Calculated properties

Q: What does rVV10 give for orthorhombic ZnYCsSe3 (No. 63)?
A: The unit cell dimension a is 4.195 Å, the lattice parameter b is 15.828 Å and the lattice parameter c is 11.026 Å.
In the lab, it shows a = 4.141, b = 15.815, c = 10.928 Å (153 K, diffraction, on the paper's own axes).

Task: estimate the SCAN result for hexagonal Ti5Ge3 (No. 193).
Answer: ΔH_f -0.78 eV atom⁻¹
When it is measured, the formation enthalpy is -558 kJ/mol (give or take 0.052, by the third law with an estimated entropy, at 298 K, by Knudsen effusion mass spectrometry).

Q: What does mBJ give for monoclinic BaKB5O9 (No. 14) (based on the r2SCAN crystal structure)?
A: The theoretical E_g is 7.82 eV.

Q: What does r²SCAN give for alpha-beryllium oxide?
A: The static ε_r is 7.0.
In experiments on BeO (P63mc), the static permittivity is 6.5 (298 K).

Task: estimate the HSEsol result for orthorhombic ScSI (No. 59).
Answer: theoretical E_g 2.64 eV

Task: estimate the r2SCANh result for monoclinic Al4BaSe7 (No. 7).
Answer: theoretical smallest direct gap 3.55 eV

Q: What does r2SCAN+rVV10 give for orthorhombic Ni2Si (dinickel silicide) (No. 62)?
A: The bulk modulus is 222 GPa.
Experiment gives it a bulk modulus of 147 GPa (orthorhombic Pbnm, x-ray diffraction).

Task: estimate the r2SCAN+D4 result for orthorhombic potassium cyanide (No. 59).
Answer: unit cell dimension a 4.181 Å, lattice parameter b 6.074 Å and lattice parameter c 5.310 Å
As measured, it has a = 4.187 Å (45 K, time-of-flight neutron powder diffraction, on the paper's own axes).

Task: estimate the r²SCAN result for rock-salt europium selenide (No. 225).
Answer: elastic modulus C33 123 GPa

Q: What does HSE give for post-perovskite calcium iridate?
A: The ΔH_f is -1.73 eV atom⁻¹.

Q: What does r2SCAN-L give for α-germanium selenide (No. 62)?
A: The ΔH_f is -0.21 eV atom⁻¹.
Experimentally, it has a formation enthalpy of -50.3 kJ/mol (298.15 K).

Q: What does r²SCAN give for spinel cobalt chromite (No. 227)?
A: The unit cell dimension a is 8.314 Å.
Experiment gives CoCr2O4 (Fd-3m) a = 8.332 Å (spinel, X-ray diffraction).

Q: What does r2SCAN+D3 give for jalpaite (CuAg3S2)?
A: The ΔH_f is -0.12 eV atom⁻¹.

Q: What does r2SCAN+D3 give for orthorhombic BaH2 (barium hydride) (No. 62)?
A: The ΔH_f is -0.67 eV atom⁻¹.
As measured, it has a formation enthalpy of -41 kcal/mol (orthorhombic).

Q: What does vdW-DF3-opt2 give for C15 Ir2Ho?
A: The ΔH_f is -0.84 eV atom⁻¹.

Task: estimate the BLYP result for cubic Sn2Ir (No. 225).
Answer: unit cell dimension a 6.576 Å
Measurements on it find a = 6.338 Å (fluorite type).